Simulation summary

Q: What does r²SCAN+D3(BJ) give for C$_{2}$H$_{8}$MgN$_{2}$O$_{4}$Se$_{2}$ [P2$_{1}$/c] (external pressure of 8 GPa)?
A: The atomic volume is 10 Å^3/atom.

Q: What does MACE-MPA-0 (machine-learned potential) give for Pb3Sn2CdTe6 [C2/m]?
A: The lowest optical phonon frequency at Γ (imaginary shown as negative) is 21.89 cm^-1.

Q: What does SevenNet-l3i5 (machine-learned potential) give for NbWSi$_{3}$C$_{5}$ [P3m1]?
A: The K$_{0}$ is 183 GPa.

Q: What does r²SCAN+rVV10 give for ScHfFeGe$_{2}$ [C2/m]?
A: The atomic volume is 16 Å^3/atom.

Task: estimate the PET-OMat-S (machine-learned potential) result for Al$_{2}$Cu$_{3}$ [R$\bar{3}$m].
Answer: arithmetic mean of the Voigt and Reuss shear moduli 45.58 GPa, Hill Young's modulus E$_{H}$ 120.8 GPa, elastic tensor component C$_{11}$ 161.4 GPa, elastic tensor component C$_{12}$ 86.01 GPa, elastic tensor component C$_{13}$ 83.42 GPa and elastic tensor component C$_{33}$ 212.0 GPa
In experiments on Al2Cu3 (δ), the Young's modulus is 174.4 GPa (nanoindentation).

Task: estimate the RS-DDH result for Zn$_{3}$V$_{2}$O$_{8}$ [R$\bar{3}$m] (-2% isotropic strain within the (0001) plane).
Answer: computed VBM–CBM gap 5.1 eV
Experiment gives unstrained Zn3V2O8 (Cmce) a band gap of 2.96 eV (powder, UV-vis absorption edge with integrating sphere).

Q: What does DFT (PBEsol) give for BaNiSe$_{3}$ [P6$_{3}$/mmc]?
A: The average DOS within approximately ±0.2 eV of the Fermi level is 0.756 states/eV per atom.

Task: estimate the hybrid DFT (HSE06) result for GeSi$_{5}$ [C222] (-1.5% isotropic strain within the (001) plane).
Answer: computed VBM–CBM gap 0.9 eV

Task: estimate the mBEEF result for Sr2GaP2O8F2 [P21/c] (+1.5% biaxial strain in the (001) plane).
Answer: computed VBM–CBM gap 0.0 eV

Q: What does DFT (PBEsol) give for Ti$_{2}$Si$_{5}$C$_{7}$ [R3m] (-2.25% isotropic strain within the (0001) plane)?
A: The atomic volume is 11 Å^3/atom.

Q: What does HSE06+D3(BJ) give for AlSe$_{2}$ [P$\bar{3}$m1] (remark: doubtful: it includes the strain energy of another functional's geometry)?
A: The total energy with respect to the P1 structure is 117.1 meV/atom.

Task: estimate the B1WC result for Cd2ZnSe2Te [I-4m2].
Answer: computed VBM–CBM gap 1.4 eV